First-principles data

compound; space group; system; theory; remark; result; measured
TaCo6Ti5; Cmmm; at 5 GPa; LDA; -; "density of states within about 0.4 eV of the Fermi level 1.301 states/eV per atom; largest spin moment on one atom 0.007 μB"; -
HfAl3C2N2; C2/m, #12; -; HISS; -; density of states within about 0.2 eV of the Fermi level 0.139 states/eV per atom; -
BaNiS3; P63/mmc, #194; -; r²SCAN; -; energy of formation -1.14 eV per atom; -
Ti4Ag3; I4/mmm, #139; -; WC; -; density of states within about 0.2 eV of the Fermi level 0.597 states/eV per atom; -
CsRbK2Pt2Te4; C2, #5; -; r²SCAN; -; volume 35.2 Å³ per atom; -
Ge3Sn2S2Te3; R3m, #160; -; PET-OMat-S (machine-learned potential); without LO-TO splitting; top optical phonon 230 cm⁻¹; -
InGaAl2Sb4; P222, #16; -; MACE-MPA-0 (machine-learned potential); -; energy of formation 0.04 eV per atom; -
GdNaS2; R-3m, #166; -; r²SCAN; -; net moment 1.75 μB per atom; saturation moment per atom 1.8 μB (powder, 0.5 K, SQUID magnetometry)
CdGa3; Cmmm, #65; -1% uniaxial strain along [010]; BEEF-vdW; -; "density of states within about 0.2 eV of the Fermi level 0.405 states/eV per atom; uniaxial stress, positive in tension -0.268 GPa"; -
YSc2Se3; P-3m1, #164; on the lattice of YSc2S3; r²SCAN; -; computed band gap 0.00 eV; -
NaAgTa2N4; P1, #1; -; PBEsol; -; computed smallest direct gap 1.755 eV; -
TiMoCo3Ga3; P-4m2; -; PET-OMat-S (machine-learned potential); without LO-TO splitting; top optical phonon 296 cm⁻¹; -